crystal & symmetry & system & measured & theory & result \\
\hline
La₂Zn₃AlGe₄ & P4̄m2, no. 115 & - & - & PBEsol & lattice constant a 4.500 Å; lattice constant c 9.705 Å \\
rocksalt tin monoselenide & - & - & a = 6.02 Å (halite, 298 K) & r2SCAN & lattice constant a 6.015 Å \\
Mo₂Ir₅Pt & Amm2, no. 38 & W substituting for Mo (W_Mo) (site 2 of 2), on 1 of 8 sublattice sites & - & r2SCAN & lattice constant a 4.408 Å; lattice constant b 5.528 Å; lattice constant c 9.537 Å; mean distance from the doped site to its 12 nearest neighbours 2.737 Å; change in volume per atom 0.072 % \\
MgHfZn2 & Fm-3m & - & - & r2SCAN & lattice constant a 6.494 Å; density 8.089 g/cm³; mean distance to the nearest neighbour 2.812 Å; shortest distance between two atoms 2.812 Å \\
weberite (Na₂MgAlF₇) & - & O substituting for F (O_F) (next to 1 Al), on 1 of 28 sublattice sites & - & HSE06 & lattice constant a 7.078 Å; lattice constant b 10.04 Å; lattice constant c 7.370 Å; mean distance from the doped site to its nearest neighbour 1.880 Å; change in volume per atom 0.617 % \\
HfZrS₃Te & P2/m, no. 10 & - & - & r2SCAN+D3(BJ) & lattice constant a 6.444 Å; lattice constant b 3.714 Å; lattice constant c 12.58 Å \\
Zr2TiSi2 & P4/mbm & Sc substituting for Ti, 1 in 6 & - & r2SCAN & lattice constant a 6.902 Å; lattice constant c 3.750 Å; mean distance from the doped site to its 4 nearest neighbours 2.763 Å; change in volume per atom 1.020 % \\
In₂GaSb₃ & P3m1, no. 156 & - & - & r2SCAN & lattice constant a 4.522 Å; lattice constant c 22.44 Å \\
Ra₂LuSbO₆ & Fm3̄m, no. 225 & K substituting for Ra (K_Ra), on 1 of 8 sublattice sites & - & r2SCAN & lattice constant a 8.439 Å; mean distance from the doped site to its 12 nearest neighbours 3.014 Å; change in volume per atom -0.607 % \\
ordered PbS₀.₅Te₀.₅ & R3̄m, no. 166 & - & - & r2SCAN & lattice constant a 4.422 Å; lattice constant c 43.26 Å \\
potassium tetrafluorobromate (KBrF₄) & I4/mcm, no. 140 & - & a = 6.174, c = 11.103 Å (diffraction) & HSE06 & lattice constant a 6.261 Å; lattice constant c 11.20 Å \\
8H-SiC & P63mc & - & a = 3.079, c = 20.147 Å (8H) & HSE06 & lattice constant a 3.074 Å; lattice constant c 20.10 Å \\